{"compound": "Sr2NiMoO6", "space_group": "Fm-3m", "method": "PBEsol", "G_Hill [GPa]": 77.35, "modulus of elasticity (Hill average) [GPa]": 199.7, "elastic constant C11 [GPa]": 261.2, "elastic constant C12 [GPa]": 107.8, "elastic constant C44 [GPa]": 77.80, "maximum site-projected spin moment [μB]": 1.554, "observed": "Sr2NiMoO6 (I4/m): ordered moment = 1.92 μB (for Ni, 2 K, neutron powder diffraction)"}
{"compound": "CaIn2Ge2", "space_group": "P-3m1", "system": "(11-20) surface, 4.4 Å film", "method": "r2SCAN", "specific surface energy [J m-2]": 0.7}
{"compound": "InAl4P3Sb2", "space_group": "R3m", "system": "Ga substituting for In, 1 in 4", "method": "vdW-DF2", "substitution energy E_sub [eV]": -0.2}
{"compound": "rock-salt HgS", "space_group": "Fm-3m", "method": "HSE06", "density of electronic states g(E) within roughly 0.4 eV on either side of the Fermi level [states/eV per atom]": 0.301}